First-principles data

Experimentally, SiS2 (bulk chain structure of edge-sharing tetrahedra, Ibam) has a highest zone-centre phonon of 630 cm⁻¹ (Raman).
Q: What does r2SCAN+D3(BJ) give for CdI2-type SiS2 (remark: without LO-TO splitting)?
A: The highest phonon wavenumber at q = 0 (without LO–TO splitting) is 579 cm^-1.